At the DFT (PBEsol) level, Mg₆SiO₈ (#225) shows a static k value of 8.7. According to r2SCAN meta-GGA, TiCr₅Ga₂ (#115) has a formation energy of 0.08 eV atom⁻¹. According to AM05+SOC, BaIrF₆ (#166) (biaxial ε∥ = -0.75%, (112̄0) plane) has a magnetization M of 0.05 μB per atom. Experiment gives unstrained Ga2O3 (C2/m) a volume of 10.44 Å³/atom (273 K, diffraction). According to DFT (PBEsol), Ga₂O₃ (#60) (biaxial ε∥ = -0.5%, (010) plane) has an atomic volume of 9.4 Å3/atom. According to rev-vdW-DF2, AgCuCdSnSe₄ (#82) (remark: doubtful: it includes the strain energy of another functional's geometry) has a formation energy of -0.31 eV atom⁻¹. According to DFT (PBEsol), BaAu₂AgZn₂ (#164) has an ab-plane ρ × λ of 14.22 10⁻¹⁶ Ω m², a ρλ along the c-axis of 40.36 10⁻¹⁶ Ω m², a νH of 0.328, a longitudinal sound speed in the polycrystalline material of 3.255 km s⁻¹, a S-wave velocity of the polycrystalline material of 1.646 km s⁻¹ and a Debye temperature from elastic wave velocities of 198.1 K. According to r2SCAN meta-GGA, CsRbTe (#129) has an atomic volume of 55.9 Å3/atom. According to LAK, GaAlB₂N₄ (#160) (biaxial ε∥ = +1%, (0001) plane) has an atomic volume of 8.7 Å3/atom. At the r2SCAN meta-GGA level, Zn₂SeTe (#156) (at p = 2 GPa) shows a lowest zone-centre optic mode frequency (negative when imaginary) of 28.27 cm-1. At the HISS level, TaCoGe (#129) (uniaxial strain ε = +1.5% along [001]) shows an atomic volume of 13.7 Å3/atom. According to r2SCAN meta-GGA, Ca2AlN4 (I4/mmm) (on the lattice of Ca2AlO4) has a calculated Eg of 0.00 eV. According to mBEEF, Ta₂WCo (#225) has a formation energy of -0.13 eV atom⁻¹. At the SCAN+rVV10 level, AgCuMgSiSe₄ (#82) shows an atomic volume of 23.0 Å3/atom. According to HSE06 hybrid DFT, SnGe2Te6 (C2/c) has a calculated smallest valence-to-conduction band gap at the same k-point of 1.345 eV. According to r2SCAN meta-GGA, Ca₂O₂BrCl₂ (#12) has a Cl–neighbour distance averaged over the 3 closest atoms of 2.824 Å and a Br–neighbour distance averaged over the 3 closest atoms of 3.103 Å. According to HSE06 hybrid DFT, W₂IrNi (#25) (uniaxial strain ε = -3% along [100]) has a calculated Eg of 0.00 eV.